DFT-r2SCAN gives WRu₃Si₄ [R3] (in the WRu₃Ge₄ lattice) (remark: without LO-TO splitting) a highest optical phonon frequency at Γ of 395 cm⁻¹.
Experiment gives CuO (monoclinic tenorite, C2/c) a highest zone-centre phonon of 633.5 cm⁻¹ (powder, in situ Raman). DFT-r2SCAN predicts that CuO (cupric oxide) [P3m1] (remark: without LO-TO splitting) has a highest optical phonon frequency at Γ of 475 cm⁻¹.
PET-OMat-S (machine-learned potential) gives Y₃Si₂ [P4/mbm] (remark: without LO-TO splitting) a highest optical phonon frequency at Γ of 316 cm⁻¹.
HSEsol gives Pd2B [Pnnm] (remark: without LO-TO splitting) a highest optical phonon frequency at Γ of 592 cm⁻¹.
DFT-PBEsol predicts that In₄Al₂N₃P₃ [C222] (remark: without LO-TO splitting) has a highest optical phonon frequency at Γ of 559 cm⁻¹.
DFT-PBEsol gives CsZnTlCl4 [I4mm] (remark: without LO-TO splitting) a highest optical phonon frequency at Γ of 247 cm⁻¹.
DFT-PBEsol predicts that TiNbZn₂ [P4/mmm] (remark: without LO-TO splitting) has a highest optical phonon frequency at Γ of 291 cm⁻¹.
DFT-PBEsol gives VFe₄AlSi₂ [R-3m] (remark: without LO-TO splitting) a highest optical phonon frequency at Γ of 391 cm⁻¹.
PET-OMat-S (machine-learned potential) predicts that Al₆As₅Sb [P-4m2] (remark: without LO-TO splitting) has a highest optical phonon frequency at Γ of 377 cm⁻¹.
PET-OMAD-S (machine-learned potential) predicts that W₃Ti [P4/mmm] (remark: without LO-TO splitting) has a highest optical phonon frequency at Γ of 303 cm⁻¹.
DFT-HSE06 predicts that Sc₃As₂S [P-3m1] (remark: without LO-TO splitting) has a highest optical phonon frequency at Γ of 298 cm⁻¹.
DFT-r2SCAN predicts that BeZnGe₂N₄ [I-4] (1.5 GPa) (remark: without LO-TO splitting) has a highest optical phonon frequency at Γ of 771 cm⁻¹.
DFT-PBEsol predicts that PtCu₂Al₂ [P3m1] (remark: without LO-TO splitting) has a highest optical phonon frequency at Γ of 364 cm⁻¹.
PET-MAD-S 1.6 (machine-learned potential) gives IrAgIn₂ [Pmmm] (remark: doubtful: it relaxed to a cell whose proportions differ from the given one's by over 8%; without LO-TO splitting) a highest optical phonon frequency at Γ of 175 cm⁻¹.
DFT-r2SCAN predicts that MgNb2Ni3 [P4/mmm] (-0.8% biaxial strain in the (001) plane) (remark: without LO-TO splitting) has a highest optical phonon frequency at Γ of 294 cm⁻¹.
PET-OMat-S (machine-learned potential) gives triclinic CaGe₂O₅ (-2% (100) biaxial strain) (remark: without LO-TO splitting) a highest optical phonon frequency at Γ of 841 cm⁻¹.